Computed values

optB88-vdW run on GeFBr (C2/m) finished: volume per atom = 24 Å3/atom
PBEsol run on InGaAl8As4P6 (Pm) finished: E_f = -0.5 eV/atom
MACE-MPA-0 (machine-learned potential) run on Ba2AlSbO6 (Fm-3m) (remark: without LO-TO splitting) finished: maximum zone-center phonon frequency (no LO-TO splitting) = 662 cm^-1
PET-OMAD-S (machine-learned potential) run on L12 LuPd3 finished: volume per atom = 16 Å3/atom; vs observed: volume = 16.35 Å³/atom (diffraction)
SevenNet-l3i5 (machine-learned potential) run on MoPt3Si2 (P4/mmm) finished: E_f = -0.3 eV/atom
HSEsol run on Ca3SiO (Imma) finished: calculated Eg = 0.6 eV; vs observed: band gap = 0.87 eV (powder, diffuse reflectance)
r2SCAN run on intermetallic Ir7Ni2 (P-31m) finished: crystallographic density Dx = 19.95 g/cm3, mean nearest-neighbour (NN) spacing = 2.632 Å, a-axis length = 4.654 Å, c-axis lattice parameter = 6.490 Å, mean bond length between the Ir site and its 12 nearest neighbours = 2.679 Å
HSE06 run on Au2InSn (Pmmn), started as Pmmn finished: density of states within about 0.2 eV of the Fermi energy = 0.291 states/eV per atom